DFT results

Q: What does r2SCAN+D3(BJ)-ATM give for the (010) facet of monoclinic Cu2ZnSnSeTe3 in Cm, #8 (12.7 Å film)?
A: The calculated E_gap is 0.6 eV.

Q: What does HISS give for Ba2Au6Tl3In3 in Pm?
A: The calculated E_gap is 0.0 eV.

Task: estimate the r2SCAN meta-GGA result for the (110) facet of cubic NiCuAl2 in Fm-3m, #225 (8.2 Å film).
Answer: calculated E_gap 0.0 eV

Task: estimate the HSE06 hybrid DFT result for the (110) facet of monoclinic Sc2W2C3 in C2/m, #12 (9.1 Å film).
Answer: calculated E_gap 0.0 eV

Q: What does TASK give for triclinic ZrSOI2 in P-1, #2?
A: The calculated E_gap is 2.8 eV.

Q: What does HISS+SOC give for rhombohedral ScHI2 in R3m, #160?
A: The calculated E_gap is 3.0 eV.

Q: What does DFT-LDA give for the (010) facet of monoclinic Ca5As4P4 in C2/m, #12 (6.0 Å film)?
A: The calculated E_gap is 1.0 eV.

Q: What does DFT (PBEsol) give for the (100) facet of tetragonal SrIrPdGa2 in P4/nmm, #129 (6.5 Å film)?
A: The calculated E_gap is 0.0 eV.

Q: What does r2SCAN meta-GGA give for the (100) facet of monoclinic TaMo in C2/m, #12 (7.9 Å film)?
A: The calculated E_gap is 0.0 eV.

Task: estimate the HLE17 result for tetragonal TiVO4 in I-4m2, #119.
Answer: calculated E_gap 0.0 eV

Q: What does HSE06 hybrid DFT give for the (110) facet of tetragonal Sc3Rh2Al in P4/mmm, #123 (9.1 Å film)?
A: The calculated E_gap is 0.0 eV.

Task: estimate the DD-PBE0 result for SiN in Pnnm.
Answer: calculated E_gap 2.9 eV

Q: What does HSE06 hybrid DFT give for an atomically thin sheet of orthorhombic ordered W0.5Mo0.5Te2 in Cmm2, #35 (1 layer)?
A: The calculated E_gap is 1.5 eV.

Q: What does r2SCAN meta-GGA give for orthorhombic ordered Ba0.75Sr0.25Se0.75Te0.25 in Immm, #71?
A: The calculated E_gap is 2.3 eV.

Task: estimate the DFT-LDA result for a (010) thin film of Mg2NiGa3 (about 8 Å thick (on the ordered crystal's own axes), with In for the outermost Mg).
Answer: calculated E_gap 0.0 eV

Task: estimate the HSE06 hybrid DFT result for the (101) facet of tetragonal Ta5W4Zn in P4/mmm, #123 (12.7 Å film).
Answer: calculated E_gap 0.0 eV

Task: estimate the DFT (PBEsol) result for rhombohedral CuCoS2 in R-3m, #166.
Answer: calculated E_gap 0.2 eV

Task: estimate the HSE06 hybrid DFT result for orthorhombic ZnWSe4 in Pnc2, #30.
Answer: calculated E_gap 0.0 eV

Task: estimate the PBEsol+DMFT result for the (110) surface of Mn2TiS4 in C2/m (9.4 Å film).
Answer: calculated E_gap 0.0 eV

Q: What does HSE06 hybrid DFT give for the (10-11) facet of hexagonal strontia (SrO) in P63/mmc, #194 (14.9 Å film)?
A: The calculated E_gap is 3.0 eV.
When bulk SrO (Fm-3m) is measured, the band gap is 5.7 eV.

Task: estimate the r2SCAN+D3(BJ) result for monoclinic ordered InP0.5Sb0.5 in P21/m, #11.
Answer: calculated E_gap 0.0 eV

Task: estimate the HSE12s+SOC result for the (110) facet of tetragonal Ti2RuAu in P4/mmm, #123 (6.4 Å film).
Answer: calculated E_gap 0.0 eV

Q: What does WC give for monoclinic Li2MgZrSe4 in P2/m, #10?
A: The calculated E_gap is 0.4 eV.

Task: estimate the AM05 result for the (101) facet of tetragonal ordered Ta0.1Nb0.9 in P4/mmm, #123 (9.6 Å film).
Answer: calculated E_gap 0.0 eV

Q: What does HSEsol give for Sc4Rh2NiGa in R-3m?
A: The calculated E_gap is 0.0 eV.

Task: estimate the r2SCAN meta-GGA result for the (11-20) facet of rhombohedral LuSF in R-3m, #166 (3.9 Å film).
Answer: calculated E_gap 3.6 eV

Q: What does HISS give for the (001) facet of orthorhombic Y3Pt in Pnma, #62 (12.9 Å film)?
A: The calculated E_gap is 0.0 eV.

Q: What does SCAN give for orthorhombic ordered Cd0.5Zn0.5Se in Pmn21, #31?
A: The calculated E_gap is 1.2 eV.
As measured, Cd0.5Zn0.5Se (alloy, F-43m) has a band gap of 2.1 eV (experimental value quoted from Adachi's 2009 compilation).

Q: What does HISS+SOC give for the (100) facet of orthorhombic CsHO in Pnma, #62 (4.4 Å film)?
A: The calculated E_gap is 4.5 eV.

Task: estimate the HISS+SOC result for the (100) facet of orthorhombic La2AgCu in Pmn21, #31 (4.7 Å film).
Answer: calculated E_gap 0.0 eV

Q: What does HSE06 hybrid DFT give for Pd6MgIn in Cmmm?
A: The calculated E_gap is 0.0 eV.

Q: What does PBE0@PBE give for monoclinic bismuth tribromide (BiBr3) in P21/c, #14?
A: The calculated E_gap is 4.2 eV.